Calculated properties

CIAs (Pmmn) by DD-r²SCANH => calculated VBM–CBM gap 4.41 eV
rhombohedral Te (R-3), external pressure of 1 GPa by HSE06 hybrid DFT => ΔV/V -10.31 %
rhombohedral RbFeF6 (R-3m) by DFT (PBEsol) (remark: without LO-TO splitting) => highest Γ-point phonon frequency 676 cm^-1
TiTaCo (Fmmm), +1.5% biaxial strain in the (010) plane by r2SCAN meta-GGA => average DOS within approximately ±0.2 eV of the Fermi level 1.070 states/eV per atom, E_strain 4.968 meV per atom, average in-plane normal stress (+ tensile, − compressive) 3.405 GPa
monoclinic ordered Si0.125Ge0.875 (Cm) by PET-OMAD-S (machine-learned potential) => average volume per atom 22.4 A^3/atom
β-Ga2Se3 (Cc) by r2SCAN meta-GGA => average volume per atom 25.1 A^3/atom [experimental value: volume = 24.56 Å³/atom (diffraction)]
cubic PbCa3O4 (Pm-3m) by rSCAN => calculated VBM–CBM gap 1.03 eV
triclinic C3S8 (P-1) by HISS => calculated direct band gap 3.014 eV
hexagonal LaLi3Al2 (P6/mmm), uniaxial strain ε = +1% along [11-20] by DFT (PBEsol) => average volume per atom 20.3 A^3/atom
rhombohedral TaTiCo3Cu (R3m), uniaxial strain ε = +1.6% along [0001] by HISS+SOC => calculated VBM–CBM gap 0.00 eV
trigonal KNaZnCdBiSb (P3m1) by HSE06 hybrid DFT => calculated VBM–CBM gap 0.00 eV
orthorhombic InAl3SbAs3 (Pmm2) by DFT (PBEsol) => hole eff. mass (directional harmonic avg.) 0.159 m_e, shear modulus (VRH average) 32.69 GPa, Hill-averaged Young's modulus 83.55 GPa, Poisson's ratio (Voigt–Reuss–Hill average) 0.278, Vickers hardness (empirical model) 4.936 GPa
LaInSe3 (R3m) by SG4 (remark: doubtful: it includes the strain energy of another functional's geometry) => heat of formation -1.12 eV atom⁻¹
monoclinic ordered Rb0.4Na0.6Br (C2/m), uniaxial strain ε = -1% along [001] by HSE06 hybrid DFT => calculated VBM–CBM gap 5.15 eV
tetragonal NbRu5CoAl5 (I-4m2), external pressure of 9 GPa by HSE12s => average volume per atom 12.7 A^3/atom
monoclinic Ti6NbAl5 (P2/m), external pressure of 12 GPa by LAK => average DOS within approximately ±0.4 eV of the Fermi level 0.677 states/eV per atom
tetragonal AgPd2Zn (P4/mmm), initial space group P4/mmm by r²SCAN+SOC => average volume per atom 15.0 A^3/atom
SrBaZrVO6 (F-43m) by r2SCAN meta-GGA => average volume per atom 13.1 A^3/atom
monoclinic Al7P6Sb (Cm), uniaxial strain ε = -0.75% along [010] by DSH => calculated direct band gap 1.279 eV
rutile VO2, uniaxial strain ε = -2.4% along [110] by OFR2 => calculated VBM–CBM gap 0.00 eV [experimental value: unstrained VO2 (monoclinic M1, P21/c): band gap = 0.7 eV (approximate, insulating phase below 68 C)]
t-HfO2 by DFT (PBEsol) => bulk modulus B 201 GPa [experimental value: HfO2 (PbCl2 type, Pnma): bulk modulus = 340 GPa]
triclinic BaSrCaPbSe4 (P-1), ordered, space group P2/m by r2SCAN meta-GGA => average volume per atom 31.0 A^3/atom
tetragonal Cs4RbAuO2Te (P4/mmm), cell parameters taken from Cs4RbAuO2Se by HSE06 hybrid DFT (remark: doubtful) => electron band mass 0.86 m_e
orthorhombic Ti2TaAl3 (Cmmm) by RPA@r²SCAN => heat of formation -0.36 eV atom⁻¹